DFT results

Calculations on CsInS$_{2}$ (space group C2/c, No. 15) (same cell size and shape as CsGaS$_{2}$) with HSE06 yield a calculated smallest direct gap of 3.688 eV.

With PBEsol, we obtain for ordered Ca$_{0.25}$Sr$_{0.75}$S (space group P4/mmm, No. 123) (under biaxial strain of +3% in the (100) plane, other dimensions fixed) a calculated smallest direct gap of 2.317 eV.

With PBEsol, we obtain for BaBi2S4 (space group Cmcm) a calculated smallest direct gap of 0.859 eV.

Calculations on Cs$_{2}$PtF$_{6}$ (cesium hexafluoroplatinate(IV)) (space group Fm$\bar{3}$m, No. 225) with HSE12s yield a calculated smallest direct gap of 5.643 eV.

With HSE03, we obtain for AgAuBr$_{2}$Cl$_{2}$ (space group P$\bar{1}$, No. 2) (-4.5% biaxial strain parallel to (001)) a calculated smallest direct gap of 1.149 eV.

With HSE06, we obtain for Ba$_{2}$ZrSnO$_{6}$ (space group Fm$\bar{3}$m, No. 225) a calculated smallest direct gap of 5.919 eV. In experiments on BaZr0.5Sn0.5O3 (alloy, Pm-3m), the band gap is 4.2 eV (UV-vis diffuse reflectance at room temperature).

Calculations on B3N2P (space group I-4m2) (at 6 GPa) with PBEsol yield a calculated smallest direct gap of 1.425 eV.

With HSE06, we obtain for Cs$_{2}$ZrCl$_{6}$ (cesium zirconium chloride) (space group P$\bar{3}$m1, No. 164) (uniaxial [1$\bar{1}$00] strain of +1.5%) a calculated smallest direct gap of 5.063 eV, an energy relative to the unstrained cell of 0.412 meV/atom and a uniaxial stress, positive in tension of 0.262 GPa. Measurements on Cs2ZrCl6 (Fm-3m) find an optical gap of 4.77 eV (nanostructure, UV-visible absorption onset).